Calculated properties

olivine LiInGeO<sub>4</sub>(101) surface; r²SCAN; E<sub>surf</sub>: 1.0 J/m^2
Bi<sub>2</sub>Se<sub>3</sub> (R-3m); HSE06+D3; mean atomic volume: 27 Å³/atom; vs expt.: volume = 28.38 Å³/atom (diffraction)
LuY<sub>7</sub>Cr<sub>8</sub>Te<sub>8</sub>O<sub>48</sub> (P-1); r2SCAN+U; E<sub>form</sub>: -2.4 eV/atom
ZrGe<sub>2</sub>O<sub>6</sub> (P-31m); HSEsol; calculated VBM–CBM gap: 5.4 eV
Sr<sub>2</sub>InRuO<sub>6</sub>(11-3) surface (P2<sub>1</sub>/c); r²SCAN (remark: perhaps lowered by a distortion); E<sub>surf</sub>: 1.3 J/m^2
Sr2FeUO6 (P21/c), neutral O vacancy; r2SCAN+U; change in total cell magnetization due to one vacancy: 4 μB
Sc2SbI2 (R-3m); r2SCAN+rVV10; bulk elastic modulus: 29 GPa
W<sub>11</sub>Al<sub>4</sub>(01-1) surface (P-1); r²SCAN; E<sub>surf</sub>: 3.0 J/m^2
Sn<sub>2</sub>Te<sub>3</sub>(0001) surface (R-3m); the study of adsorption in HSE06+D4 (starting from r2SCAN+rVV10's structures); energy of adsorption of CO from the D4-corrected HSE06 hybrid functional: -0.09 eV
CaZn<sub>2</sub>Ga(001) surface (Amm2); r²SCAN; E<sub>surf</sub>: 0.8 J/m^2
CoIr7 (Fm-3m); r²SCAN (remark: the magnetic order is undecided); maximum local magnetic moment: 2.28 μB; saturation magnetisation μ_0M_s: 0.35 T; abs((N_↑ − N_↓)/(N_↑ + N_↓)) at E<sub>F</sub>: 11 %; energy of the lowest non-ferromagnetic order relative to the ferromagnetic state: 3 meV per magnetic atom
KGe<sub>3</sub>As<sub>3</sub> (Pnma); r2SCAN+rVV10; elongation of the crystal's equilibrium form: 1.03; degree of flatness of the equilibrium particle shape: 1.7; percentage of total facet area from the dominant form in the equilibrium morphology: 29 %; Wulff-averaged surface energy: 0.53 J/m^2; E<sub>form</sub> (5 nm NP): -0.137 eV/atom; Wulff shape sphericity Ψ: 0.88
ScZr<sub>2</sub>Si<sub>2</sub> (P4/mbm); r2SCAN+rVV10; calculated density: 5.04 g/cm^3; energy above the convex hull of competing phases: 21 meV per atom; cohesive energy (E<sub>coh</sub>): 6.05 eV/atom; electronic DOS g(E<sub>F</sub>): 0.66 per eV per atom
Co<sub>3</sub>Ni<sub>4</sub> (I4/mmm); r²SCAN; calculated density: 9.24 g/cm^3; energy above the convex hull of competing phases: 19 meV per atom; cohesive energy (E<sub>coh</sub>): 4.66 eV/atom; electronic DOS g(E<sub>F</sub>): 0.88 per eV per atom
SmRhIn(11-21) surface (P-62m); r²SCAN; E<sub>ad</sub> of H using r²SCAN: -0.524 eV; adsorption energy of CO calculated with the r²SCAN functional: -1.84 eV; r2SCAN adsorption energy of H relative to that of CO: 1.32 eV
CaMg3Zn12Te16 (I-4m2); HSEsol; total magnetic moment per atom: 0.0 μ_B/atom